| compound | symmetry | system | functional | result | experimental value |
|---|---|---|---|---|---|
| MoRu5 | P-62m | - | r²SCAN | lowest optical-branch frequency at the BZ center (negative for an imaginary mode) 162.7 cm^-1 | - |
| CsTlCu2Br3Cl | P1 | +2.4% biaxial strain in the (001) plane | PBEsol | lowest optical-branch frequency at the BZ center (negative for an imaginary mode) 18.85 cm^-1; ⟨ε∞⟩ 3.747; static refractive index n(0) averaged over directions 1.936 | - |
| Pb2GeSiTe8 | C2/m | - | r²SCAN | lowest optical-branch frequency at the BZ center (negative for an imaginary mode) -59.77 cm^-1 | - |
| 3R-tungsten disulphide | #160 | P = 0.5 GPa | r2SCAN+D3(BJ) | lowest optical-branch frequency at the BZ center (negative for an imaginary mode) 301.0 cm^-1; direction-averaged lattice contribution to the thermal conductivity at room temperature 132.3 W m-1 K-1; lattice contribution to the thermal conductivity normal to the c axis at room temperature 196.3 W m-1 K-1; κL,c(300 K) 4.442 W m-1 K-1; Tr(κL)/3 at room temperature with zero isotopic mass variance 183.8 W m-1 K-1 | WS2 (P63/mmc) at ambient pressure: thermal conductivity 53 W/(m K) (bilayer), thermal conductivity 124 W/(m K) (in the basal plane, 295 K), thermal conductivity 2.9 W/(m K) (along c, 295 K, frequency-domain thermoreflectance) |
| LaPt2Al3 | P6/mmm | - | r²SCAN | lowest optical-branch frequency at the BZ center (negative for an imaginary mode) 86.52 cm^-1; basal-plane resistivity due to electron-phonon scattering at room temperature 29.45 μΩ-cm; ρc (phonon-limited, 300 K) 18.00 μΩ-cm; electron-phonon coupling parameter 0.831; electron MFP at room temperature 6.358 nm | - |
| InGaS2 | R3m | - | rev-vdW-DF2 | lowest optical-branch frequency at the BZ center (negative for an imaginary mode) 56.04 cm^-1 | - |
| Mo2GaC | #160 | - | PET-OMat-S (machine-learned potential) | lowest optical-branch frequency at the BZ center (negative for an imaginary mode) 117.0 cm^-1 | - |
| Ge3Si2 | #166 | biaxially strained by +4.5% in the (0001) plane | Tersoff (force field) | lowest optical-branch frequency at the BZ center (negative for an imaginary mode) 63.70 cm^-1 | - |
| Ga2TeSe | #187 | +2.4% strain along [11-20], no Poisson relaxation | PET-OMAD-S+D3(BJ) (machine-learned potential) | lowest optical-branch frequency at the BZ center (negative for an imaginary mode) 23.94 cm^-1 | - |
| Ta2Au3 | #129 | - | PBEsol | lowest optical-branch frequency at the BZ center (negative for an imaginary mode) 51.27 cm^-1 | - |
| CaZrBi2 | R-3m | -1.2% uniaxial strain along [1-100] | PET-OMat-S (machine-learned potential) | lowest optical-branch frequency at the BZ center (negative for an imaginary mode) 82.93 cm^-1 | - |
| 1T-niobium(IV) selenide | - | uniaxially strained by +1.5% along [1-100] | vdW-DF-cx | lowest optical-branch frequency at the BZ center (negative for an imaginary mode) 145.4 cm^-1 | - |